- Ca4Sn2TeSe5 [C2/m]: PBEsol (remark: doubtful: it relaxed to a cell whose proportions differ from the given one's by over 8%) cell volume per atom 26.9 Å³ per atom
- ScAlN2 [C2/m], +1% uniaxial strain along [100]: TM cell volume per atom 10.0 Å³ per atom
- Mg3Cd3Zn2O8 [P4mm]: r²SCAN cell volume per atom 11.0 Å³ per atom
- Pd4SiGe [Imma]: HISS cell volume per atom 14.8 Å³ per atom
- Be2Zn3S4Se [I-4m2]: AM05 cell volume per atom 17.8 Å³ per atom
- pyrochlore Lu2Ti2O7 [Fd-3m], +1% uniaxial strain along [001]: PET-OMAD-S+D3(BJ) (machine-learned potential) cell volume per atom 11.3 Å³ per atom
- Ca2ZnNAs [P21/m]: r²SCAN cell volume per atom 19.6 Å³ per atom
- In2AlGaS4 [P1]: PBEsol cell volume per atom 23.6 Å³ per atom
- ZrGeO4 [Cmmm]: r²SCAN cell volume per atom 11.1 Å³ per atom; vs experiment: ZrGeO4 (I41/a): volume = 10.41 Å³/atom (diffraction)
- CsAuZnSe2 [Cmme]: r²SCAN cell volume per atom 29.3 Å³ per atom
- Zr6MoW3 [Amm2]: PET-MAD-S 1.6 (machine-learned potential) cell volume per atom 19.9 Å³ per atom
- HfMoS3Te [P3m1]: rVV10 cell volume per atom 21.9 Å³ per atom
- CuO [I41/a]: PBEsol cell volume per atom 10.0 Å³ per atom; vs experiment: CuO (C2/c): volume = 10.11 Å³/atom (diffraction)
- 33R-SiC, +3% biaxial strain in the (0001) plane: PET-OMat-S (machine-learned potential) cell volume per atom 11.1 Å³ per atom; vs experiment: unstrained SiC (P3m1): volume = 10.35 Å³/atom (diffraction)
- Sc3C2 [R-3m]: r²SCAN cell volume per atom 16.8 Å³ per atom
- YBiO3 [R3c]: SCAN+rVV10 cell volume per atom 15.5 Å³ per atom
- ZnSiAs2 [R3m]: HSE06 cell volume per atom 22.0 Å³ per atom
- LiLa2AuO2Te2 [P-4m2], +0.75% biaxial strain in the (001) plane: MACE-MPA-0 (machine-learned potential) cell volume per atom 21.9 Å³ per atom
- hcp Hf [P63/mmc], +1% biaxial strain in the (10-10) plane: HSE06 cell volume per atom 23.1 Å³ per atom; vs experiment: unstrained Hf (P63/mmc): volume = 22.35 Å³/atom (diffraction)
- In2O3 [P63/mmc]: HSE06 cell volume per atom 13.3 Å³ per atom; vs experiment: In2O3 (R-3c): volume = 12.61 Å³/atom (diffraction)
- full-Heusler TiCo2Si: MACE-MPA-0 (machine-learned potential) cell volume per atom 11.6 Å³ per atom
- Au3In [P4/mmm]: PET-OMAD-S (machine-learned potential) cell volume per atom 18.2 Å³ per atom; vs experiment: Au3In (Pmmn): volume = 17.98 Å³/atom (diffraction)
- MgHg2Zn3S6 [P3m1]: r²SCAN cell volume per atom 22.1 Å³ per atom
- Cd3HgSTe3 [Pm]: HSE06 cell volume per atom 32.7 Å³ per atom